DFT results

VAg4 (C2/m) | r2SCAN | calculated energy band gap 0.00 eV
SnGe<sub>3</sub>C<sub>2</sub> (No. 156), at p = 2.5 GPa | HSE06 | calculated energy band gap 0.00 eV
InAl<sub>5</sub>N<sub>4</sub>As<sub>2</sub> (No. 146), biaxially strained by +0.8% in the (0001) plane | HSE06 | calculated energy band gap 1.49 eV
SrInAlGe<sub>2</sub> (No. 156) | rev-vdW-DF2 | calculated energy band gap 0.00 eV
InCdGaF<sub>6</sub> (No. 149) | HSE06 | calculated energy band gap 3.67 eV
Ir<sub>4</sub>S<sub>3</sub>OCl<sub>4</sub> (No. 156) | GW (G0W0 from r2SCAN) | calculated energy band gap 2.12 eV
GaAl<sub>3</sub>As<sub>3</sub>Sb (No. 8), biaxially strained by -1.5% in the (100) plane | WC | calculated energy band gap 0.79 eV
Cd<sub>2</sub>HgZnS<sub>4</sub> (No. 160) | r2SCANh | calculated energy band gap 1.58 eV
Heusler MnFe<sub>2</sub>Si, biaxially strained by +0.8% in the (110) plane | HSE06 | calculated energy band gap 0.00 eV
B2 ruthenium monoaluminide, +1.5% biaxial strain in (110), no Poisson relaxation | PBEsol | calculated energy band gap 0.00 eV [expt.: unstrained RuAl (Pm-3m): band gap = 0 eV (metallic, no gap)]
In2Al3As4P (R3m) | TASK | calculated energy band gap 2.05 eV
Zr<sub>2</sub>GeTiO<sub>8</sub> (No. 82) | HSE06 | calculated energy band gap 4.91 eV